First-principles data

Q: What does DFT (PBE) give for Ni5S8 (space group C2/m)?
A: The average first-shell bond length around the S site is 2.304 Å.

Task: estimate the r2SCAN meta-GGA result for Co3Ni2Si10 (space group Immm) (+2% biaxial strain in the (001) plane, other dimensions held).
Answer: density of states N(E) averaged over approximately EF ± 0.4 eV 0.212 states/eV per atom, strain energy per atom 13.08 meV per atom and mean in-plane stress σ∥ (positive = tensile) 8.057 GPa

Q: What does DFT (PBE) give for TaSi7C8 (space group R3m) (+1.6% uniaxial deformation along [0001])?
A: The average volume per atom is 11.1 A^3/atom.

Q: What does HSE03 give for ordered Ba0.5Sr0.5Hf0.5Ti0.5O3 (space group Pmmm)?
A: The calculated Eg is 3.68 eV.

Task: estimate the DFT (PBE) result for Sr2NdIn (space group Fm-3m).
Answer: average volume per atom 37.9 A^3/atom

Q: What does revPBE+D3(BJ) give for ordered In0.5Ga0.5S0.5Te0.5 (space group Pmn21) (uniaxially strained by +3% along [100], zero transverse strain) (remark: doubtful)?
A: The electron band mass is 0.41 m0.

Q: What does GW (G0W0 from PBE) give for SnS2 (space group I-42d)?
A: The calculated Eg is 3.05 eV.
As measured, SnS2 (P-3m1) has a band gap of 2.34 eV (indirect absorption edge at 5-300 K).

Task: estimate the PET-OMat-S+D3(BJ) (machine-learned potential) result for a sheet of AsSbSTe2 (+1.6% biaxial strain in its plane).
Answer: strain energy per atom 3.021 meV per atom and average in-plane stress (tensile positive) 1.080 N/m

Task: estimate the SCAN result for an atomically thin sheet of InSe.
Answer: E_vac − E_VBM 6.20 eV

Task: estimate the DFT (PBEsol) result for an atomically thin sheet of W3S5Te.
Answer: a-axis length 5.528 Å, nearest-neighbor distance averaged over all atoms 2.433 Å and out-of-plane distance between the outermost atoms 3.518 Å

Task: estimate the DFT (PBEsol) result for HgZnTe2 (space group P-4m2) (-0.75% uniaxial strain along [110]).
Answer: lowest zone-center optical phonon frequency (negative if imaginary) 31.12 cm⁻¹

Task: estimate the DFT (PBE) result for ordered Ga1.5Al0.5O3 (space group Cm).
Answer: mh* (harmonic average over directions) 3.236 m0